Calculated properties

Calculations on the niobium aluminum carbide NbAlC (P4/nmm, tetragonal) with PET-OMAD-S (machine-learned potential) (remark: doubtful: the cell is unstable against strain in DFT) yield a shear modulus (VRH average) of 82.07 GPa, a VRH-averaged elastic modulus E of 209.3 GPa, a C$_{11}$ of 312.6 GPa, a C$_{12}$ of 164.3 GPa, a C$_{13}$ of 97.38 GPa and a C$_{33}$ of 163.9 GPa.
Calculations on the (11$\bar{2}$0) surface plane of indium tin antimonide InSnSb (P6$_3$mc, hexagonal) (4.2 Å film) with DFT-LDA yield an electron work function of 4.5 eV.
Calculations on the (110) surface of Mg2SeTe (I-42d) (8.8 Å film) with HSE06 hybrid DFT yield a specific surface energy of 0.4 J/m².
Calculations on the (0001) surface plane of calcium indium nitride Ca$_3$InN$_3$ (P6$_3$/m, hexagonal) (7.5 Å film) with HSE06 hybrid DFT yield a computed bandgap of 1.7 eV.
Calculations on the (11$\bar{2}$0) surface plane of CsO$_3$Br (R3m, rhombohedral) (6.4 Å film) with r2SCAN meta-GGA yield a computed minimum direct band gap of 4.952 eV.
With OFR2, we obtain for Cs$_2$GeBr$_6$ (Fm$\bar{3}$m, cubic) (remark: doubtful: it includes the strain energy of another functional's geometry) a formation enthalpy of -1.4 eV per atom.
With HSE06 hybrid DFT, we obtain for VRuCoGa intermetallic (F$\bar{4}$3m, cubic) a magnetic moment per atom of 0.2 μB/atom. Experiment gives VRuCoGa (alloy, Pm-3m) a saturation moment per atom of 0.21 μB (5 K, VSM magnetisation isotherm up to 40 kOe).
With HSE12s, we obtain for the (010) surface plane of strontium tantalum fluoride SrTaF$_7$ (P2$_1$/m, monoclinic) (10.8 Å film) a computed minimum direct band gap of 8.022 eV.
With v2-sregTM, we obtain for Ba2NiO4 (I4/mmm) a density of states within about 0.4 eV of the Fermi energy of 0.998 states/eV per atom.
Calculations on Sc6Te2Se (C2/m) with vdW-DF-cx yield a computed bandgap of 0.0 eV.
Calculations on GaPOS$_3$ (P1, triclinic) with r2SCAN meta-GGA yield a formation enthalpy of -0.9 eV per atom.
Calculations on Zr$_8$C$_2$SO (C2/m, monoclinic) with r2SCAN meta-GGA yield a mean bond length at the O site for 6-fold coordination of 2.384 Å and a mean bond length at the S site for 6-fold coordination of 2.483 Å.
With OFR2, we obtain for the palladium lead bismuth antimonide Pd$_{10}$Pb$_2$BiSb (I4/mmm, tetragonal) (remark: doubtful: it includes the strain energy of another functional's geometry) a Pd$_5$PbSb–Pd$_5$PbBi mixing energy (P4/mmm endmembers as reference) of 5.525 meV per atom.
Calculations on the (100) surface plane of Ga$_2$AlN$_2$P (Imm2, orthorhombic) (10.2 Å film) with PBEsol+D3(BJ) (remark: doubtful: it includes the strain energy of another functional's geometry) yield a specific surface energy of 1.6 J/m².
Calculations on the (110) surface plane of GaSn$_2$Bi intermetallic (I$\bar{4}$2d, tetragonal) (9.1 Å film) with WC yield an electron work function of 4.0 eV.
With DFT (PBEsol), we obtain for the (110) surface of NbMo3 (Fm-3m) (11.2 Å film) a specific surface energy of 3.0 J/m².
With HSE06 hybrid DFT, we obtain for the potassium gold arsenide K$_3$Au$_3$As$_2$ (R$\bar{3}$m, rhombohedral) an atomic volume of 28 Å³/atom.
With r2SCAN+SOC, we obtain for the (100) surface plane of Sc$_2$RuZn$_4$ intermetallic (P4/nmm, tetragonal) (13.4 Å film) a computed bandgap of 0.0 eV.
Calculations on a neutral Hf vacancy (V$_\text{Hf}$) (site 1 of 3) in ordered Hf$_{0.6}$Ti$_{0.4}$Se$_{1.8}$Te$_{0.2}$ (P3m1, trigonal) (45-atom cell, from the pure elements) with HSE06+D3(BJ) (remark: doubtful: it includes the strain energy of another functional's geometry) yield a formation energy E$_f$ of 8.9 eV.
With HSE06 hybrid DFT, we obtain for CaRh2GeP (I4mm) a density of states within about 0.2 eV of the Fermi energy of 0.325 states/eV per atom.
Calculations on the (110) surface plane of Hf$_2$CN (P4/nmm, tetragonal) (4.6 Å film) with mBEEF (remark: doubtful: it includes the strain energy of another functional's geometry) yield a specific surface energy of 1.7 J/m².
With r2SCAN+D3(BJ), we obtain for a 2D form of titanium molybdenum selenide TiMoSe$_4$ (Cm, monoclinic) (2 layers) an electron work function of 5.8 eV.
With MS0, we obtain for the (001) surface plane of IrRh intermetallic (Pmmn, orthorhombic) (10.8 Å film) (remark: doubtful: it includes the strain energy of another functional's geometry) a specific surface energy of 2.7 J/m².
With r2SCAN-L, we obtain for BaPtGa2 (R-3m) (remark: doubtful: it includes the strain energy of another functional's geometry) a formation enthalpy of -0.7 eV per atom.
Calculations on the (101) surface plane of ordered Ta$_{0.2}$Nb$_{0.8}$Mn (P4/mmm, tetragonal) (11.9 Å film) with HSE06 hybrid DFT yield a computed bandgap of 0.0 eV.
With DFT (PBEsol), we obtain for the (001) surface plane of ScAu$_3$ intermetallic (Pmmn, orthorhombic) (14.9 Å film) a specific surface energy of 1.3 J/m².
With MS0, we obtain for Sb$_2$As$_2$Te$_3$ (Pm, monoclinic) (remark: doubtful: it includes the strain energy of another functional's geometry) a formation enthalpy of 0.0 eV per atom.
With mBEEF, we obtain for Zr$_3$Hf$_3$Ge$_2$P (P$\bar{6}$2m, hexagonal) an atomic volume of 19 Å³/atom.
Calculations on Co at the Fe position (Co$_\text{Fe}$) in ScFe$_4$Ga intermetallic (F$\bar{4}$3m, cubic) (1 in 16) with SevenNet-0 (machine-learned potential) yield an energy of substitution of -0.1 eV.
Calculations on Au$_3$TaSeS$_3$ (R3m, rhombohedral) with HSE06 hybrid DFT yield an atomic volume of 27 Å³/atom.
With HISS, we obtain for the (010) surface plane of Cd$_3$Se$_2$Te (Cc, monoclinic) (11.4 Å film) an E$_{vac}$ − E$_{VBM}$ of 6.3 eV.
Calculations on NpO$_2$F$_2$ (R$\bar{3}$m, rhombohedral) with HISS yield a magnetic moment per atom of 0.2 μB/atom.